{"formula": "CuIn", "sg": "P6/mmm", "xc": "SCAN", "density of states within about 0.2 eV of the Fermi energy [states/eV per atom]": 0.309}
{"formula": "W4GeSi7", "sg": "P4mm", "xc": "DFT-PBEsol", "frequency of the lowest Γ-point optical mode (negative values denote imaginary frequencies) [cm^-1]": 135.9, "basal-plane ρe-ph at 300 K [μΩ cm]": 14.86, "c-axis electron-phonon resistivity at 300 K [μΩ cm]": 9.737, "electron-phonon coupling constant λ": 0.099, "electron mean free path at 300 K [nm]": 38.15}
{"formula": "B₃Ca₅FO₉", "sg": "Cm", "case": "ε = +1.5% along [010], all other strain components zero", "xc": "hybrid DFT (HSE06)", "computed band-gap energy [eV]": 5.99}
{"formula": "Cu2HfS3", "sg": "C2/m", "xc": "DFT-PBEsol", "Debye temperature from elastic wave velocities [K]": 259.6}
{"formula": "AuLa₃Ni₂", "sg": "P4/mmm", "xc": "DFT-PBEsol", "mass density [g/cc]": 8.961, "mean nearest-neighbour (NN) spacing [Å]": 3.053, "lattice parameter a [Å]": 3.546, "unit-cell edge length c [Å]": 10.77, "average La-site bond length (14 nearest neighbors) [Å]": 3.290}
{"formula": "Mo₃S₅Se", "sg": "R3", "xc": "hybrid DFT (HSE06)", "computed minimum direct band gap [eV]": 1.153}
{"formula": "CaCuZn2", "sg": "R3m", "xc": "r²SCAN+SOC", "density of states within about 0.2 eV of the Fermi energy [states/eV per atom]": 0.436, "avg. Fermi velocity vF [10⁵ m/s]": 7.438}
{"formula": "Cl₃Li₂Tl", "sg": "Immm", "xc": "DFT-PBEsol", "εs": 19.3}
{"formula": "Ga₅Ti₃", "sg": "Pmmm", "xc": "MACE-MPA-0 (machine-learned potential)", "K0 [GPa]": 115}
{"formula": "CGa₂Mo₂", "sg": "P6₃/mmc", "xc": "DFT-PBEsol", "frequency of the lowest Γ-point optical mode (negative values denote imaginary frequencies) [cm^-1]": 42.59, "basal-plane ρe-ph at 300 K [μΩ cm]": 17.24, "c-axis electron-phonon resistivity at 300 K [μΩ cm]": 127.8, "electron-phonon coupling constant λ": 0.280, "electron mean free path at 300 K [nm]": 7.123, "lab value": "resistivity 52.5 μΩ cm (polycrystal, 295 K)"}
{"formula": "CoCrSiTi", "sg": "F-43m", "case": "using the CrMnCoSi cell parameters", "xc": "SevenNet-0 (machine-learned potential)", "frequency of the lowest Γ-point optical mode (negative values denote imaginary frequencies) [cm^-1]": 147.5}
{"formula": "GaSe₃Y", "sg": "P3m1", "xc": "r²SCAN+rVV10", "electron effective mass m* [mₑ]": 0.15}